| Formula | Symmetry | Case | Method | Remark | Result | experiment |
|---|---|---|---|---|---|---|
| Ti₂CrIr₂NiAl₂ | P4̄m2, no. 115 | - | r²SCAN | doubtful | E_form -0.8 eV per atom | - |
| C₃₂H₂₆N₂O₄ | P1̄, no. 2 | - | rVV10 | - | E_form -0.3 eV per atom | - |
| RbZn4As3 | P4/mmm | +1% biaxial strain in the (001) plane | GGA-PBEsol | - | mean atomic volume 22 Å³/atom | unstrained RbZn4As3 (P4/mmm): volume = 22.52 Å³/atom (200 K, diffraction) |
| V₃Si₂C₂N₃ | R3m, no. 160 | - | LDA | - | net spin moment 0.1 Bohr magnetons per atom | - |
| LiCoFeO₃ | C2, no. 5 | - | PET-OMat-S (machine-learned potential) | - | Voigt–Reuss–Hill shear modulus 69.70 GPa; VRH Young's modulus 181.1 GPa; maximum phonon frequency at Γ (simulation cell) 771.4 cm^-1; Poisson's ratio (Voigt–Reuss–Hill average) 0.299; polycrystalline longitudinal elastic wave velocity vl 6.899 km s⁻¹; S-wave velocity of the polycrystalline material 3.695 km s⁻¹ | - |
| NaSbV₄O₁₂ | P1̄, no. 2 | +3% biaxial strain in the (001) plane | GGA-PBEsol | - | E_strain 3.919 meV per atom; avg. in-plane stress (+ = tension) 1.615 GPa | - |
| AlB2-type TiB₂ | P6/mmm, no. 191 | +1.12% shear strain between [1-100] and [11-20] | HSE | - | theoretical band gap Eg 0.0 eV | unstrained TiB2 (P6/mmm): band gap = 0 eV (a metal, no gap) |
| Ba5Se4Te | I4/m | - | sX-LDA | - | theoretical band gap Eg 2.3 eV | - |
| Rh₄Sb₄SeS₃ | R3, no. 146 | - | SCAN0 | - | theoretical lowest direct band-gap energy E_dir 2.662 eV | - |
| In₈N₃As₄Sb | P3m1, no. 156 | - | OFR2 | doubtful: it includes the strain energy of another functional's geometry | E_form 0.0 eV per atom | - |
| ZrTi₃Si₃Ge | Pm, no. 6 | +3.6% shear strain between [100] and [010] | HSEsol | - | theoretical band gap Eg 0.0 eV | - |
| C₇H₉NO₂S | P1, no. 1 | at 1 GPa | SCAN+rVV10 | - | theoretical lowest direct band-gap energy E_dir 4.314 eV | - |
| MnVB₆ | Cm, no. 8 | - | SOGGA | - | mean atomic volume 7 Å³/atom | - |
| PdPt₄Ni₃ | I4/mmm, no. 139 | +1.5% biaxial strain in the (110) plane | r²SCAN | doubtful | mean atomic volume 14 Å³/atom | - |
| MnFeGe | P6₃/mmc, no. 194 | at 6 GPa | GGA-PBEsol | - | theoretical band gap Eg 0.0 eV | - |
| Ga₄Y₃N₇ | R3m, no. 160 | - | HSE | - | theoretical band gap Eg 1.7 eV | - |